Computed values

With PBEsol, we obtain for the (100) surface of PtNiGe2 (Pmn21) (7.2 Å film) a DOS within ~0.2 eV of E_F of 0.473 states/eV per atom.

Calculations on zircon-type ScAsO4 (I41/amd) with r2SCAN (remark: doubtful: it includes the strain energy of another functional's geometry) yield an E_form of -2.50 eV atom⁻¹.

With AM05, we obtain for a Ba2ScCAs(11-20) slab (No. 187) (film thickness 8.3 Å) (remark: doubtful: it includes the strain energy of another functional's geometry) a surface energy of 0.34 J m⁻².

With HSE06, we obtain for a GaAl3As3Bi(11-20) slab (No. 160) (film thickness 8.3 Å) a calculated electronic band gap of 1.36 eV.

Calculations on the (110) surface of orthorhombic tridymite (SiO2) (C2221) (4.4 Å film) with HSE06@PBE yield a calculated electronic band gap of 7.23 eV. In experiments on bulk SiO2 (hexagonal, P3121), the band gap is 8.9 eV (direct).

Calculations on a hexagonal PtSn(10-10) slab (film thickness 7.1 Å) with PBEsol yield a DOS within ~0.2 eV of E_F of 0.506 states/eV per atom.

With HSE06@PBE, we obtain for magnesium-site zinc (ZnMg) in B1 magnesium oxide (1 in every 27 substituted) a calculated maximum gap around the Fermi energy of 6.415 eV and a calculated gap between the highest occupied and lowest unoccupied levels of 6.415 eV. When undoped MgO (Fm-3m) is measured, the band gap is 7.8 eV.

With vdW-DF-cx, we obtain for a body-centered tetragonal indium(001) slab (film thickness 6.7 Å) (remark: doubtful) a DOS within ~0.2 eV of E_F of 0.429 states/eV per atom.

Calculations on a ullmannite-type PdSbS(001) slab (film thickness 12.5 Å) with PBE yield an E_vac − E_VBM of 4.81 eV.

With PET-OMat-S (machine-learned potential), we obtain for HfGeSi4N8 (No. 82) a Debye temperature derived from elastic moduli of 622.1 K.

With r2SCAN, we obtain for a Ti2SeS(100) slab (No. 44) (film thickness 8.4 Å) (remark: doubtful: it includes the strain energy of another functional's geometry) a surface energy of 1.43 J m⁻².

Calculations on gallium-site zinc (ZnGa) in Ga2AlAs3 (No. 119) (1 in every 10 substituted) with mBJ yield a calculated maximum gap around the Fermi energy of 1.550 eV and a calculated gap between the highest occupied and lowest unoccupied levels of 0.000 eV.

Calculations on the (010) surface of ZrTiC2 (Pmmn) (4.5 Å film) with PBEsol yield an average nearest-neighbor distance of 2.126 angstrom, a geometric slab thickness excluding atomic radii of 2.276 angstrom and a shortest interatomic distance of 2.047 angstrom.

Calculations on Li4ZrTiO6 (C2) with rigid-ion Morse (force field) yield a volume of 9.5 Å³ per atom.

With PBE, we obtain for a (11-20)-oriented film of Na2HCl (slab thickness ca. 7 Å, Miller indices {110} in the underlying cubic lattice, F substitution at the outermost Cl positions) a calculated smallest valence-to-conduction band gap at the same k-point of 2.880 eV.

Calculations on the (001) surface of rock-salt PbTe (Fm-3m) (12.9 Å film) with WC yield an E_vac − E_VBM of 4.54 eV. In the lab, PbTe (Fm-3m) shows an ionisation energy of 5 eV (photoemission threshold).

With PBE, we obtain for aluminum-site germanium (GeAl) (site 2 of 3) in InAl3O6 (No. 146) (1 in every 12 substituted) a cell length a of 5.043 angstrom, a lattice parameter c of 13.49 angstrom, an average distance from the impurity site to the 6 nearest atoms of 2.061 angstrom and a volume change per atom of 1.748 %.

With LDA, we obtain for silicon-site antimony (SbSi) (site 4 of 4) in Zr3Si5C8 (No. 81) (1 in every 10 substituted) (remark: doubtful) an average distance from the impurity site to the 4 nearest atoms of 2.133 angstrom.

Calculations on a zinc-blende boron phosphide(110) slab (film thickness 16.0 Å) with r²SCAN+D3(BJ) yield an E_vac − E_CBM of 5.05 eV.

Calculations on a neutral selenium vacancy (VSe) in Pb3S2Se (No. 164) (36-atom supercell, elemental reference states) with SevenNet-0 (machine-learned potential) yield an E_form of 1.34 eV.

With r2SCAN, we obtain for a neutral antimony vacancy (VSb) (site 4 of 5) in Ga2Al3Sb5 (No. 8) (30-atom supercell, elemental reference states) (remark: doubtful: it includes the strain energy of another functional's geometry) an E_form of 4.00 eV.

Calculations on a Sc2GaN3(10-10) slab (No. 164) (film thickness 10.8 Å) with PBE (remark: doubtful: it includes the strain energy of another functional's geometry) yield a surface energy of 2.68 J m⁻².

With PBEsol, we obtain for the (100) surface of Mo2Re (Fmmm) (4.7 Å film) a DOS within ~0.2 eV of E_F of 1.363 states/eV per atom.

Calculations on VInB2O6 (R-3) with PBE+U yield a highest spin magnetic moment among all atomic sites of 1.861 Bohr magnetons.